Computed values

rutile hafnium dioxide (110) surface, t_film = 6.9 Å by r²SCAN+rVV10 => EA 3.31 eV; vs measured: HfO2 (phase not stated): electron affinity = 2.5 eV
MnSi2 in I4/mcm, (101) surface, 3.6 Å film by PW91 (remark: doubtful: it includes the strain energy of another functional's geometry) => surface energy per unit area 1.56 J m-2
CsO (caesium peroxide) in Immm, (010) slab, t_film = 9.5 Å by HSE06@PBE => calculated Eg^dir 2.565 eV
WGeSi (001) surface in C2/m, t_film = 12.2 Å by PET-MAD-S 1.6 (machine-learned potential) => surface energy per unit area 1.35 J m-2
3R-MoS2 in R3m, sheet, 1 layer by HSE06@PBE (remark: doubtful: the step to a band edge, which was taken from another method's bands, may not hold here) => calculated Eg^dir 2.445 eV
LiF (lithium fluoride) in Fm3̄m, (110) slab, t_film = 4.3 Å by rSCAN => surface energy per unit area 0.98 J m-2; vs measured: LiF (Fm-3m): surface energy = 0.34 J/m² (single crystal)
zinc-blende InAs in F-43m, P substituting for As, 1 in 16 by rSCAN (remark: doubtful: it includes the strain energy of another functional's geometry) => ΔE_sub 0.08 eV
SnCs₂I₃Cl₃ in Fmm2 by PET-OMat-S (machine-learned potential) => ΔEf -1.37 eV per atom
Ti₂HfN₃ in P3̄m1 by DFT-LDA (remark: doubtful: the k-mesh, or the interpolation on it, may be too coarse) => electronic density of states near the Fermi level (within about 0.4 eV) 0.374 states/eV per atom
Mn₃Ge (111) surface in Pm3̄m, t_film = 6.2 Å by WC (remark: doubtful: it includes the strain energy of another functional's geometry) => surface energy per unit area 2.09 J m-2
WSiC₂ in P6₃mc by DFT (PBE) => calculated energy gap 0.00 eV
Si2GeSn in P3m1, (11-20) surface, 8.1 Å film, hydrogen-capped by r2SCAN meta-GGA => EA 3.20 eV
ZnMgSSe in R3m by PET-OMAD-S+D3(BJ) (machine-learned potential) => V/N 21.7 A^3/atom
Nb₂CAl MAX phase, neutral vacancy on the Nb sublattice (V(Nb)), pure-element reservoirs, 32-atom supercell by r2SCAN meta-GGA => formation enthalpy 4.10 eV
Mo₂W (001) surface in Fmmm, t_film = 20.0 Å by DFT (PBEsol) => mean nearest-neighbour distance 2.682 Å, film thickness measured between the outermost atomic centers 17.58 Å, shortest nearest-neighbor distance 2.645 Å
AlBaSi in P6̄m2, Sr on the Ba site (Sr(Ba)), 1-in-8 replacement by DFT (PBEsol) => electronic density of states near the Fermi level (within about 0.4 eV) 0.517 states/eV per atom
AlGaInN₃ (112̄0) surface in P3m1, t_film = 8.2 Å by PET-OMat-S (machine-learned potential) => surface energy per unit area 1.43 J m-2
La3Sn7 in Cmmm, In substituting for Sn (site 2 of 4), 7.14% In by DFT (PBE) => length of lattice vector a 4.660 Å, length of lattice vector b 26.18 Å, lattice constant c 4.721 Å, average of the 10 shortest interatomic distances from the doping site 3.365 Å, change in cell volume per atom -0.212 %
Cu2O in Pn-3m by DFT (PBEsol) => calculated energy gap 0.56 eV; vs measured: band gap = 2.2 eV (direct)
KBiS2 in R-3m, neutral S vacancy, 28-atom cell by HSE06@PBE => calculated maximum bandgap in the neighbourhood of the Fermi energy 1.677 eV, calculated E_LUMO − E_HOMO 1.677 eV; vs measured: undoped KBiS2 (R-3m): band gap = 1.55 eV (powder, diffuse reflectance)
SnSb2Te4, neutral Te vacancy (6-fold site) in a sheet, 28-atom cell by SCAN (remark: doubtful) => ionization potential (IP) 4.46 eV
LuGaO3 in C2/m, neutral Ga interstitial, 30-atom cell, from the pure elements by DFT (PBEsol) => formation enthalpy 2.64 eV
AlIn3Se4, Hg substituting for In (site 2 of 3) in a sheet, 1 in 9 by rev-vdW-DF2 (remark: doubtful) => E_vac − EF 5.59 eV
ZrAs₂ (zirconium diarsenide) in Pnma, P on the As site (P(As)) (7-fold site), 1-in-16 replacement by DFT (PBE) => electronic density of states near the Fermi level (within about 0.4 eV) 0.190 states/eV per atom
SnZnCu in Fmmm by PET-MAD-S 1.6 (machine-learned potential) => incompressibility 66 GPa
ZnMgO₂ (112̄0) surface in R3m, t_film = 6.5 Å by DFT (PBE) => calculated energy gap 2.01 eV; vs measured: Mg0.5Zn0.5O (alloy): band gap = 4.5 eV (film)
RuAlBiTiO₆ in R3 by DFT (PBE) => formation energy referenced to the R3 phases of TiBiRu₂O₆ and TiBiAl₂O₆ -49.22 meV per atom
CoB (cobalt monoboride) in Pnma by DFT-LDA (remark: doubtful: it includes the strain energy of another functional's geometry) => ΔEf -0.56 eV per atom
Sn₂GeSi (112̄0) surface in R3m, slab thickness 6.4 Å, H-passivated by DFT (PBEsol) => slab thickness between the outermost non-H nuclei 4.555 Å, d_min (non-H atoms only) 2.414 Å
Al₃LuO₆ in R3, neutral vacancy on the Lu sublattice (V(Lu)), 40-atom supercell by r2SCAN meta-GGA => average outward displacement of the defect's nearest neighbors 0.100 Å, greatest distance moved by any host atom 0.213 Å
Al₃Pt₂Nb (110) surface in Pmc2₁, t_film = 7.4 Å by r2SCAN meta-GGA => electronic density of states near the Fermi level (within about 0.2 eV) 0.471 states/eV per atom
Ta₃CN₂ (010) surface in Amm2, t_film = 9.2 Å by PW91 => E_vac − EF 4.55 eV